DFT results

| crystal | space group | case | theory | remark | result | observed |
|---|---|---|---|---|---|---|
| Ge<sub>2</sub>SnF<sub>8</sub> | C2/m | 2D sheet, 3-layer | optB88-vdW | - | E<sub>vac</sub> − E<sub>VBM</sub> 7.37 eV | - |
| AlB2-type vanadium diboride | - | neutral N in an interstitial position (N<sub>i</sub>), 24-atom host supercell, B-rich regime | DFT (PBEsol) | - | formation enthalpy 4.63 eV | - |
| VSn<sub>3</sub>SSe<sub>7</sub> | Pm | 2D sheet, 1-layer | rVV10 | - | N(E) within ~0.2 eV of E<sub>F</sub> 0.264 states/eV per atom; spin polarisation in the vicinity of the Fermi level 42.29 %; maximum atom-resolved spin moment 0.695 Bohr magnetons | - |
| NaO<sub>3</sub>Cl(110) surface | P2<sub>1</sub>3 | 9.3 Å thick | r²SCAN+D3(BJ) | - | conduction band minimum below the vacuum level 1.11 eV | - |
| FeCo3Al2 | P4/mmm | Cu substituting for Co (8-fold site), 1 in 12 | DFT (r2SCAN) | - | maximum atom-resolved spin moment 2.976 Bohr magnetons | - |
| calcium sulfide (Ca<sub>4</sub>S<sub>3</sub>) | R-3m | - | DFT (PBEsol) | - | N(E) within ~0.2 eV of E<sub>F</sub> 0.257 states/eV per atom; Hill shear modulus 26.81 GPa; E<sub>VRH</sub> 67.40 GPa; C11 87.36 GPa; C12 27.71 GPa; C13 24.75 GPa | - |
| gallium aluminum nitride (GaAl<sub>4</sub>N<sub>5</sub>) | Cm | neutral Ga vacancy defect (v<sub>Ga</sub>), 50-atom supercell | DFT (LDA) | - | calculated widest DOS gap near the Fermi level E<sub>F</sub> 2.476 eV; calculated energy separation between the highest filled and lowest empty states 0.595 eV | - |
| Sn<sub>2</sub>Pt<sub>2</sub>S<sub>3</sub>Se<sub>5</sub> | P3m1 | neutral native Sn interstitial (Sn<sub>i</sub>), 48-atom supercell | hybrid DFT (HSE06) | - | calculated energy separation between the highest filled and lowest empty states 0.000 eV | - |
| intermetallic AgCu(001) surface | P4/nmm | 14.0 Å thick | PET-OMAD-S (machine-learned potential) | - | surface energy σ 1.17 J m-2 | - |
| yttrium scandium hafnium phosphide (YScHf<sub>2</sub>P<sub>4</sub>) | P2/m | - | TM | - | N(E) within ~0.4 eV of E<sub>F</sub> 0.333 states/eV per atom | - |
| intermetallic Ag<sub>3</sub>In<sub>7</sub>Sn<sub>2</sub> | P3m1 | neutral H in an interstitial position (H<sub>i</sub>), supercell size: 36 atoms, reference: pure elements | DFT (PBEsol) | doubtful | formation enthalpy 0.72 eV | - |
| strontium tin sulfide (SrSnS<sub>3</sub>) | R-3 | - | r²SCAN+rVV10 | - | ΔH<sub>f</sub> -1.31 eV per atom | - |
| Pb<sub>4</sub>SeTe<sub>3</sub> | P-1 | Bi substitutional on Pb (Bi<sub>Pb</sub>) (next to 1 Se and 5 Te), site fraction 1/16 | hybrid DFT (HSE06) | doubtful: it includes the strain energy of another functional's geometry | ΔE<sub>sub</sub> 1.20 eV | - |
| tantalum molybdenum carbide (Ta<sub>2</sub>Mo<sub>4</sub>C<sub>5</sub>) | P1 | - | DFT (PBEsol) | - | cell volume per atom 11.3 A^3/atom | - |
| Bi<sub>2</sub>OS<sub>2</sub> | P4/nmm | P substitutional on S (P<sub>S</sub>) (1-fold site), x_P = 12.5% | rVV10 | - | calculated widest DOS gap near the Fermi level E<sub>F</sub> 0.683 eV; calculated energy separation between the highest filled and lowest empty states 0.000 eV | undoped Bi2OS2 (tetragonal layered, CeOBiS2 type, P4/nmm): band gap 0.99 eV (powder, diffuse reflectance) |
| gallium aluminum antimonide (Ga<sub>5</sub>Al<sub>2</sub>Sb<sub>7</sub>) | I-4m2 | Ge substitutional on Sb (Ge<sub>Sb</sub>) (site 4 of 4), site fraction 1/14 | r²SCAN+SOC | doubtful: it includes the strain energy of another functional's geometry | ΔE<sub>sub</sub> 0.78 eV | - |